tantalum disulfide (space group R$\bar{3}$m), +1% axial strain in the [0001] direction by rev-vdW-DF2 => V/N 19.5 Å³ per atom; vs lab value: unstrained TaS2 (Fmm2): volume 35.06 Å³/atom (diffraction)
Co$_{2}$PtTiSi$_{2}$ (space group P$\bar{4}$m2) by DFT (LDA) => V/N 13.8 Å³ per atom
NbV$_{2}$P (space group Cmcm), under biaxial strain of -1% in the (001) plane by PET-OMat-S (machine-learned potential) => V/N 14.1 Å³ per atom
TaRuCo$_{2}$ (space group I4/mmm), under biaxial strain of +1.6% in the (001) plane by DFT-PBEsol => V/N 12.8 Å³ per atom
Ca$_{2}$Ni$_{3}$ (space group P$\bar{3}$m1) by DFT-HSE06 => V/N 22.4 Å³ per atom
BaPtGe$_{2}$ (space group R$\bar{3}$m) by r²SCAN+rVV10 => V/N 23.4 Å³ per atom
RbAg$_{2}$TlSe$_{2}$ (space group P$\bar{3}$m1) by GAM => V/N 31.7 Å³ per atom
NaZrPO$_{5}$ (space group C2/c) by DFT-PBEsol => V/N 12.8 Å³ per atom
SrMg$_{2}$Ag$_{4}$ (space group I4/mmm), +1% axial strain in the [110] direction by DFT-r2SCAN => V/N 21.3 Å³ per atom
Sn6SSeTe4 (space group Cm, monoclinic) by PET-MAD-S 1.6 (machine-learned potential) => V/N 31.0 Å³ per atom
Pt2CuAl (space group P2/m) by DFT-r2SCAN => V/N 14.2 Å³ per atom
Au2Cu3 (space group I4/mmm) by DFT-r2SCAN => V/N 13.9 Å³ per atom